{"compound": "trigonal Mg2H2O3", "space_group": "P-3m1", "system": "nanosheet, 3-layer slab", "method": "PBEsol+D3", "calculated band gap E_g [eV]": 2.9}
{"compound": "monoclinic AlSe", "space_group": "C2/m", "system": "nanosheet, 2-layer slab", "method": "rev-vdW-DF2", "calculated band gap E_g [eV]": 1.5}
{"compound": "orthorhombic NiRb2Te2 (010)", "space_group": "Immm", "system": "film 16.3 angstroms in thickness", "method": "GGA-PBE", "calculated band gap E_g [eV]": 0.0}
{"compound": "Ca3CO", "space_group": "Pm-3m", "method": "HSEsol", "calculated band gap E_g [eV]": 0.8}
{"compound": "tetragonal Ga2SbP", "space_group": "P-4m2", "method": "r²SCAN", "calculated band gap E_g [eV]": 0.3}
{"compound": "TiSnO4", "space_group": "I-4m2", "system": "(100) surface, 5.8 Å film", "method": "GGA-PBE", "calculated band gap E_g [eV]": 2.2}
{"compound": "PtAgCuZn", "space_group": "Pmm2", "system": "(110) surface, 11.2 Å film", "method": "optB88-vdW", "calculated band gap E_g [eV]": 0.0}
{"compound": "β-GaS", "space_group": "P63/mmc", "system": "nanosheet, 1 layer thick", "method": "HSE06@PBE", "calculated band gap E_g [eV]": 3.3, "experimental value": "GaS (2H hexagonal, P63/mmc): band gap = 2.7 eV (few layers, 5 layers, spectroscopic imaging ellipsometry)"}
{"compound": "rhombohedral AlYO3", "space_group": "R-3c", "method": "HSE06@PBE", "calculated band gap E_g [eV]": 7.0}
{"compound": "trigonal Al2PSb (11-20)", "space_group": "P3m1", "system": "film 12.3 angstroms in thickness", "method": "LAK", "calculated band gap E_g [eV]": 1.3}
{"compound": "rhombohedral Sb2Se3", "space_group": "R-3m", "method": "HSE", "remark": "doubtful: the step to a band edge, which was taken from another method's bands, may not hold here", "calculated band gap E_g [eV]": 0.0, "experimental value": "Sb2Se3 (orthorhombic, Pnma): band gap = 1.2 eV"}
{"compound": "Ga3AlS6", "space_group": "Cm", "system": "(010) surface, 5.5 Å film", "method": "PBE+D3", "remark": "doubtful: the cells may differ in a second way, such as a distortion that only some of them made, so their differences needn't come from the stated change", "calculated band gap E_g [eV]": 1.3}
{"compound": "zincblende MgSe (110)", "system": "film 10.5 angstroms in thickness", "method": "HSE06@PBE", "calculated band gap E_g [eV]": 3.6, "experimental value": "bulk MgSe (zinc blende, F-43m): band gap = 4.05 eV (300 K)"}
{"compound": "tetragonal Fe2CaP2", "space_group": "I4/mmm", "method": "GGA-PBE", "calculated band gap E_g [eV]": 0.0}
{"compound": "trigonal Zn2SeS (11-20)", "space_group": "P3m1", "system": "film 9.7 angstroms in thickness", "method": "r²SCAN+rVV10", "calculated band gap E_g [eV]": 2.7}
{"compound": "monoclinic Zr2SiGe", "space_group": "P21/m", "method": "GGA-PBE", "calculated band gap E_g [eV]": 0.0}
{"compound": "rhombohedral ZnSiN2", "space_group": "R-3m", "method": "mBJ", "calculated band gap E_g [eV]": 3.5}
{"compound": "orthorhombic In3Sc3Y2N8", "space_group": "Pmm2", "method": "r²SCANh", "calculated band gap E_g [eV]": 2.1}
{"compound": "trigonal HgSrBaAs2 (11-20)", "space_group": "P3m1", "system": "film 6.9 angstroms in thickness", "method": "GGA-PBEsol", "calculated band gap E_g [eV]": 1.0}
{"compound": "m-HfO2 (001)", "system": "film 10.6 angstroms in thickness", "method": "HSE06+D3(BJ)", "calculated band gap E_g [eV]": 5.9, "experimental value": "bulk HfO2 (monoclinic, P21/c): band gap = 5.7 eV"}
{"compound": "monoclinic Ge2SiN4 (010)", "space_group": "P21/m", "system": "film 6.0 angstroms in thickness", "method": "HSE06@PBE", "calculated band gap E_g [eV]": 2.7}
{"compound": "AlTaO4", "space_group": "C2/c", "system": "(010) surface, 5.0 Å film", "method": "HSE06@PBE", "calculated band gap E_g [eV]": 4.8}
{"compound": "wurtzite AlSb (10-10)", "system": "film 7.5 angstroms in thickness", "method": "SCAN", "calculated band gap E_g [eV]": 1.3, "experimental value": "bulk AlSb (F-43m): band gap = 1.63 eV (300 K, bulk)"}
{"compound": "orthorhombic SiSe2", "space_group": "Ibam", "method": "PBE+D3(BJ)", "calculated band gap E_g [eV]": 1.5, "experimental value": "SiSe2 (phase not stated): band gap = 2.4 eV"}